Calculated properties

Crystal & Space group & System & expt. & Method & Result \\
\hline
Ti3NO3 & R-3m & - & - & MACE-MPA-0 (machine-learned potential) & elastic modulus C44 47.80 GPa \\
LiW6Se8 & R-3 & - & - & PET-OMAD-S (machine-learned potential) & elastic modulus C44 40.30 GPa; Poisson's ratio (Voigt–Reuss–Hill average) 0.300; polycrystalline longitudinal elastic wave velocity vl 3.037 km s⁻¹; polycrystalline shear wave velocity 1.623 km s⁻¹; elastic Debye temperature θD 199.1 K \\
Ga₂AlPAs₂ & P3m1 & - & - & PET-MAD-S 1.6 (machine-learned potential) & elastic modulus C44 37.58 GPa; Poisson's ratio (Voigt–Reuss–Hill average) 0.245; empirical-model Hv 6.414 GPa; polycrystalline longitudinal elastic wave velocity vl 5.368 km s⁻¹; polycrystalline shear wave velocity 3.118 km s⁻¹; elastic Debye temperature θD 367.6 K \\
MoRu₁₁ & R32 & - & - & PET-OMAD-S (machine-learned potential) & elastic modulus C44 163.7 GPa \\
Cu & Fm-3m & - & C44 75.3 GPa (fcc), Poisson's ratio 0.33 (polycrystal, cast), longitudinal speed of sound 4759 m/s, or 4.759 km/s (annealed), transverse speed of sound 2.325 km/s (polycrystal, 295 K), Debye temperature 343 K (low-temperature value) & PBE+SOC & elastic modulus C44 86.42 GPa; Poisson's ratio (Voigt–Reuss–Hill average) 0.335; polycrystalline longitudinal elastic wave velocity vl 4.954 km s⁻¹; polycrystalline shear wave velocity 2.469 km s⁻¹; elastic Debye temperature θD 361.9 K \\
ScGaAlN3 & P3m1 & - & - & MACE-MPA-0+D3(BJ) (machine-learned potential) & elastic modulus C44 106.6 GPa; Poisson's ratio (Voigt–Reuss–Hill average) 0.278; polycrystalline longitudinal elastic wave velocity vl 8.748 km s⁻¹; polycrystalline shear wave velocity 4.852 km s⁻¹; elastic Debye temperature θD 754.5 K \\
Mg₂Ni₂Sn & P4/mbm & - & - & SevenNet-0 (machine-learned potential) & elastic modulus C44 36.66 GPa; Poisson's ratio (Voigt–Reuss–Hill average) 0.389; polycrystalline longitudinal elastic wave velocity vl 4.522 km s⁻¹; polycrystalline shear wave velocity 1.931 km s⁻¹; elastic Debye temperature θD 254.9 K \\
TiMoN2 & P3m1 & - & - & SevenNet-l3i5 (machine-learned potential) & elastic modulus C44 73.80 GPa; Poisson's ratio (Voigt–Reuss–Hill average) 0.313; polycrystalline longitudinal elastic wave velocity vl 7.586 km s⁻¹; polycrystalline shear wave velocity 3.959 km s⁻¹; elastic Debye temperature θD 610.9 K \\
purple plague (gold dialuminide) & - & - & - & DFT-PBE & elastic modulus C44 49.55 GPa \\
PtNiAl₃ & P3m1 & - & - & PET-OMat-S (machine-learned potential) & elastic modulus C44 78.85 GPa; Poisson's ratio (Voigt–Reuss–Hill average) 0.271; polycrystalline longitudinal elastic wave velocity vl 5.719 km s⁻¹; polycrystalline shear wave velocity 3.207 km s⁻¹; elastic Debye temperature θD 430.0 K \\
wurtzite gallium(III) antimonide & - & at the lattice parameters of AlSb & unstrained GaSb (F-43m): longitudinal speed of sound 4.26 km/s (298 K), transverse speed of sound 2.52 km/s, Debye temperature 266 K; unstrained GaSb (sphalerite, F-43m): Poisson's ratio 0.3 & PET-OMat-S (machine-learned potential) & elastic modulus C44 23.70 GPa; Poisson's ratio (Voigt–Reuss–Hill average) 0.232; polycrystalline longitudinal elastic wave velocity vl 3.849 km s⁻¹; polycrystalline shear wave velocity 2.273 km s⁻¹; elastic Debye temperature θD 240.7 K \\
ordered Zr₀.₂Ti₀.₈N & R3̄m & - & - & PET-OMat-S (machine-learned potential) & elastic modulus C44 167.9 GPa; Poisson's ratio (Voigt–Reuss–Hill average) 0.263; polycrystalline longitudinal elastic wave velocity vl 8.920 km s⁻¹; polycrystalline shear wave velocity 5.061 km s⁻¹; elastic Debye temperature θD 774.5 K \\
Mg₂SnGeO₆ & R3 & - & - & MACE-MPA-0 (machine-learned potential) & elastic modulus C44 97.09 GPa \\
Li2VSe2 & P-4m2 & - & - & PET-OMat-S (machine-learned potential) & elastic modulus C44 10.26 GPa; Poisson's ratio (Voigt–Reuss–Hill average) 0.332; polycrystalline longitudinal elastic wave velocity vl 3.575 km s⁻¹; polycrystalline shear wave velocity 1.792 km s⁻¹; elastic Debye temperature θD 215.4 K \\
L12 ScPd3 & Pm-3m & - & - & DFT-PBEsol & elastic modulus C44 96.68 GPa; Poisson's ratio (Voigt–Reuss–Hill average) 0.315; polycrystalline longitudinal elastic wave velocity vl 5.174 km s⁻¹; polycrystalline shear wave velocity 2.690 km s⁻¹; elastic Debye temperature θD 360.8 K \\
BiRuAl₂O₆ & R3 & - & - & SevenNet-l3i5 (machine-learned potential) & elastic modulus C44 69.92 GPa \\
wurtzite AlP & P63mc & - & - & GFN1-xTB (tight binding) & elastic modulus C44 30.64 GPa \\
HfVCN & P3m1 & - & - & SevenNet-l3i5 (machine-learned potential) & elastic modulus C44 102.9 GPa; Poisson's ratio (Voigt–Reuss–Hill average) 0.324; polycrystalline longitudinal elastic wave velocity vl 6.659 km s⁻¹; polycrystalline shear wave velocity 3.396 km s⁻¹; elastic Debye temperature θD 516.4 K \\
Si3C2Ge & I-4m2 & - & - & PET-OMAD-S (machine-learned potential) & elastic modulus C44 104.5 GPa; Poisson's ratio (Voigt–Reuss–Hill average) 0.281; empirical-model Hv 11.68 GPa; polycrystalline longitudinal elastic wave velocity vl 8.176 km s⁻¹; polycrystalline shear wave velocity 4.514 km s⁻¹; elastic Debye temperature θD 633.7 K \\
NiAs-type TiAs & P63/mmc & started as NiAs type & - & PET-OMat-S (machine-learned potential) & elastic modulus C44 106.1 GPa; energy difference ΔE with respect to the P63/mmc phase 10.39 meV/atom; Poisson's ratio (Voigt–Reuss–Hill average) 0.293; polycrystalline longitudinal elastic wave velocity vl 5.654 km s⁻¹; polycrystalline shear wave velocity 3.057 km s⁻¹; elastic Debye temperature θD 389.4 K \\
zinc silicon nitride & P6̄m2 & - & - & SevenNet-0 (machine-learned potential) & elastic modulus C44 136.9 GPa; Poisson's ratio (Voigt–Reuss–Hill average) 0.381; polycrystalline longitudinal elastic wave velocity vl 7.279 km s⁻¹; polycrystalline shear wave velocity 3.191 km s⁻¹; elastic Debye temperature θD 492.7 K \\
SrTaO2Se & P4/mmm & - & - & PET-OMat-S (machine-learned potential) & elastic modulus C44 11.07 GPa; Poisson's ratio (Voigt–Reuss–Hill average) 0.334 \\
HgZnSSe & R3m & - & - & PET-OMAD-S (machine-learned potential) & elastic modulus C44 19.35 GPa; Poisson's ratio (Voigt–Reuss–Hill average) 0.342; polycrystalline longitudinal elastic wave velocity vl 3.611 km s⁻¹; polycrystalline shear wave velocity 1.770 km s⁻¹; elastic Debye temperature θD 206.1 K \\
fcc iridium & Fm3̄m & - & C44 270 GPa (0 K) & DFT (LDA) & elastic modulus C44 289.7 GPa \\
Sr3Ga3Si2TaO14 & P321 & - & - & SevenNet-l3i5+D3(BJ) (machine-learned potential) & elastic modulus C44 49.43 GPa; Poisson's ratio (Voigt–Reuss–Hill average) 0.303; polycrystalline longitudinal elastic wave velocity vl 5.641 km s⁻¹; polycrystalline shear wave velocity 3.000 km s⁻¹; elastic Debye temperature θD 420.9 K \\
InAl₂GaS₆ & R3 & - & - & MACE-MPA-0 (machine-learned potential) & elastic modulus C44 26.30 GPa; Poisson's ratio (Voigt–Reuss–Hill average) 0.328; polycrystalline longitudinal elastic wave velocity vl 5.894 km s⁻¹; polycrystalline shear wave velocity 2.982 km s⁻¹; elastic Debye temperature θD 373.1 K \\
TiMoCN & R3m & - & - & PET-OMat-S (machine-learned potential) & elastic modulus C44 136.1 GPa; Poisson's ratio (Voigt–Reuss–Hill average) 0.283; polycrystalline longitudinal elastic wave velocity vl 8.071 km s⁻¹; polycrystalline shear wave velocity 4.441 km s⁻¹; elastic Debye temperature θD 682.2 K \\
HfNb₃O₈ & R3̄m & - & - & MACE-MPA-0 (machine-learned potential) & elastic modulus C44 122.2 GPa \\
Fe₂CoNi₂ & R3̄m & - & - & MACE-MPA-0 (machine-learned potential) & elastic modulus C44 65.75 GPa; Poisson's ratio (Voigt–Reuss–Hill average) 0.318; polycrystalline longitudinal elastic wave velocity vl 5.791 km s⁻¹; polycrystalline shear wave velocity 2.992 km s⁻¹; elastic Debye temperature θD 442.7 K \\
ordered Ge₀.₈₇₅Si₀.₁₂₅ & P3m1 & - & - & DFT-PBE & elastic modulus C44 39.35 GPa; Poisson's ratio (Voigt–Reuss–Hill average) 0.202; empirical-model Hv 6.885 GPa; polycrystalline longitudinal elastic wave velocity vl 5.057 km s⁻¹; polycrystalline shear wave velocity 3.092 km s⁻¹; elastic Debye temperature θD 355.6 K \\
CdZn6Se3Te4 & R3m & - & - & Stillinger-Weber (force field) & elastic modulus C44 21.23 GPa; Poisson's ratio (Voigt–Reuss–Hill average) 0.323; polycrystalline longitudinal elastic wave velocity vl 4.172 km s⁻¹; polycrystalline shear wave velocity 2.133 km s⁻¹; elastic Debye temperature θD 238.6 K \\
YAgOTe & R3m & - & - & SevenNet-0 (machine-learned potential) & elastic modulus C44 18.46 GPa; Poisson's ratio (Voigt–Reuss–Hill average) 0.422; polycrystalline longitudinal elastic wave velocity vl 2.793 km s⁻¹; polycrystalline shear wave velocity 1.024 km s⁻¹; elastic Debye temperature θD 126.0 K \\